Calculated properties

crystal	symmetry	system	theory	remark	result	expt.
PrVOSe2	C2/m	-	DFT-HSE06	-	highest spin moment of any atom 1.914 Bohr magnetons	-
Pd₂Si	#194	-	DFT (LDA)	doubtful: it includes the strain energy of another functional's geometry	E_f -0.56 eV/atom	Pd2Si (P-62m): formation enthalpy = -240 kJ/mol (298 K)
Ni3In	P63/mmc	-	DFT-HSE06	doubtful	volume per atom 13.1 Å3/atom	-
Pt₂Cu₂Al	#166	-	mBEEF	-	DOS within ~0.2 eV of E_F 0.554 states/eV per atom	-
Al₄NP₂As	#25	-	SevenNet-l3i5 (machine-learned potential)	-	G_Hill 40.47 GPa; Young's modulus (Voigt–Reuss–Hill average) 105.2 GPa; ν_VRH 0.300; H_V (empirical estimate) 6.111 GPa; longitudinal acoustic velocity (polycrystalline average) 6.892 km s⁻¹; shear sound speed (polycrystalline) 3.683 km s⁻¹	-
CaScAu₂Ge₂	#164	-	MACE-MPA-0 (machine-learned potential)	-	lowest zone-center optical phonon frequency (negative if imaginary) 29.93 cm-1	-
Cd₅HgS₅Se	#8	-	DFT-PBEsol	-	m_h* (harmonic average over directions) 0.243 m0	-
H4MnO2Cl2	C2/m	-1.5% uniaxial strain along [001]	DFT-PBEsol	not the ground state; doubtful	electron band mass 2.12 m0	-
alpha-CO	-	-	r2SCAN+D3(BJ)	-	volume per atom 19.9 Å3/atom	-
Lu₄ZrAg₅	#123	-	HISS	-	DOS within ~0.2 eV of E_F 0.582 states/eV per atom	-
Li5PS4Cl2	Amm2	-3% uniaxial strain along [010]	DFT-PBEsol	-	m_h* (harmonic average over directions) 1.136 m0; E_strained − E_unstrained 2.249 meV per atom; uniaxial stress σ (positive in tension) -1.218 GPa	-
FeTi₂S₄	#216	ε_biax = +1.5% in the (111) plane	DFT-PBEsol	-	DOS within ~0.4 eV of E_F 0.900 states/eV per atom; highest spin moment of any atom 2.495 Bohr magnetons; E_strained − E_unstrained 3.304 meV per atom; avg. in-plane stress (+ = tension) 2.275 GPa	-
γ-TaNO	-	-	DFT-PBEsol	doubtful	m_h* (harmonic average over directions) 1.058 m0	-
CoPt₇	#225	FM	DFT-r2SCAN	-	calculated band gap 0.00 eV	-
Co3Ni2Cu	P3m1	-	DFT-r2SCAN	-	DOS within ~0.2 eV of E_F 0.820 states/eV per atom; DOS spin polarization near E_F -66.72 %; highest spin moment of any atom 1.909 Bohr magnetons	-
B1 TlCl	-	+2% (110) biaxial strain, out-of-plane dimension fixed	GAM	-	E_strained − E_unstrained 2.412 meV per atom; avg. in-plane stress (+ = tension) 0.777 GPa	-
PtSbSe	#31	-	DFT-HSE06	doubtful: it includes the strain energy of another functional's geometry	E_f -0.50 eV/atom	-
Pt₇Cu	#225	ε_biax = +1% in the (001) plane	MEAM (force field)	-	volume per atom 14.8 Å3/atom	unstrained Pt7Cu (Fm-3m): volume = 14.77 Å³/atom (diffraction)
RbYO₂	#194	under an applied pressure of 10 GPa	DFT-r2SCAN	-	elastic stiffness coefficient c33 210.4 GPa; elastic stiffness coefficient c44 49.54 GPa; ν_VRH 0.292; longitudinal acoustic velocity (polycrystalline average) 6.258 km s⁻¹; shear sound speed (polycrystalline) 3.393 km s⁻¹; elastic Debye temperature θ_D 451.6 K	-
ScNi₅	#191	-	DFT-r2SCAN	-	calculated band gap 0.00 eV	-
InAl₃P₂As₂	#160	-	MACE-MPA-0 (machine-learned potential)	-	E_f -0.45 eV/atom	-
LiIr₂AgO₆	#146	+2% strain along [11-20], no Poisson relaxation	MACE-MPA-0 (machine-learned potential)	-	E_strained − E_unstrained 3.398 meV per atom; uniaxial stress σ (positive in tension) 4.888 GPa	-
NbSnPtSe₆	#146	in the unit cell of NbSnPtS₆	DFT-r2SCAN	-	DOS within ~0.2 eV of E_F 0.467 states/eV per atom	-
Ag2MnSiSSe3	Cm	-	DFT-r2SCAN	-	elastic Debye temperature θ_D 207.8 K	-
CaYSe₂	#166	-	SevenNet-l3i5 (machine-learned potential)	without LO-TO splitting	highest Γ-point phonon frequency 193 cm-1	-
ZnPb3S3Se	R3m	-	DFT-r2SCAN	-	m_h* (harmonic average over directions) 0.204 m0	-
beta-TeO₃	-	-2.4% strain along [0001], no Poisson relaxation	DFT-HSE06	-	calculated band gap 3.31 eV	unstrained TeO3 (R-3c): band gap = 3.1 eV (reanalysis of a published diffuse reflectance spectrum)
ScPtCuZn	F-43m	-	DFT-HSE06	-	E_f -0.72 eV/atom	-
SnPtS₄	#28	-	DFT-r2SCAN	-	E_f -0.51 eV/atom	-
Sb2TeO6	Cmce	-	TASK	-	electron band mass 0.44 m0	-
Au2Cu3NiSn2	Amm2	-	DFT-r2SCAN	-	DOS within ~0.2 eV of E_F 0.386 states/eV per atom; G_Hill 23.71 GPa; Young's modulus (Voigt–Reuss–Hill average) 66.71 GPa; ν_VRH 0.407; longitudinal acoustic velocity (polycrystalline average) 3.594 km s⁻¹; shear sound speed (polycrystalline) 1.426 km s⁻¹	-
GeBr₃	#148	-	GW (G₀W₀@r2SCAN)	-	calculated minimum direct energy gap 5.486 eV	-